Simulation summary

Task: estimate the HSE06@PBE result for MgZn3O4 (Pm) (at 6 GPa).
Answer: calculated E_g 3.13 eV
As measured, MgZn3O4 (alloy, P63mc) has a band gap of 3.83 eV (film, optical absorption).

Task: estimate the DFT-PBEsol result for trigonal MgCd₂Zn₃Se₆ (P31m, No. 157) (+1.2% axial strain in the [11̄00] direction).
Answer: calculated E_g 1.09 eV

Task: estimate the DFT-HSE06 result for wurtzite CdTe (P6₃mc, No. 186).
Answer: calculated E_g 1.70 eV
In experiments on CdTe (P63mc), the band gap is 1.47 eV (film, UV-Vis absorption).

Task: estimate the DFT-HSE06 result for diamond cubic Si (Fd3̄m, No. 227).
Answer: calculated E_g 1.16 eV
Measurements on Si (Fd-3m) find a band gap of 1.11 eV (diamond, 298 K).

Task: estimate the DFT-PBEsol result for orthorhombic GaAl₅P₆ (Pmm2, No. 25).
Answer: calculated E_g 1.43 eV

Task: estimate the DFT-PBE result for trigonal ordered Si₀.₅Sn₀.₅ (P3m1, No. 156).
Answer: calculated E_g 0.35 eV

Q: What does DFT-PBE give for Pb2HfZrO6 (P4/mmm) (on the lattice of Ba2HfZrO6)?
A: The calculated E_g is 2.27 eV.

Q: What does DFT-HSE06 give for trigonal ordered CdS₀.₅Se₀.₅ (P3m1, No. 156) (ordered P3m1 structure with 33% unlike-atom pairs)?
A: The calculated E_g is 1.74 eV.

Task: estimate the HSE06@PBE result for NaBi2NbO6 (P4mm).
Answer: calculated E_g 2.58 eV

Task: estimate the DFT-PBEsol result for trigonal CdSnSeTe (P3m1, No. 156).
Answer: calculated E_g 0.00 eV

Q: What does DFT-PBE give for monoclinic PdNiGe₂ (P2₁/m, No. 11) (+1% (001) biaxial strain)?
A: The calculated E_g is 0.00 eV.

Task: estimate the HSE06@PBE result for orthorhombic AsTaO₄ (Cmmm, No. 65) (initially P1̄).
Answer: calculated E_g 2.12 eV